Calculated properties

formula	space group	case	functional	result	observed
rhombohedral MoS₂	-	ε_biax = -2% in the (0001) plane	PBE+D2	average high-frequency dielectric constant 12.79	unstrained MoS2 (P63/mmc): electronic permittivity = 6.2 (single crystal, along c, oscillator fit to polarized infrared reflectance)
Cd₂HgS₂Se	#156	at 2 GPa	DFT (PBE)	a-axis lattice constant 4.223 Å; length of lattice vector c 20.68 Å; crystal density 5.910 g/cm3; average nearest-neighbor distance 2.575 Å; shortest Se–X distance (X in the first shell) 2.624 Å; distance from selenium to the furthest atom in its first coordination sphere 2.656 Å	-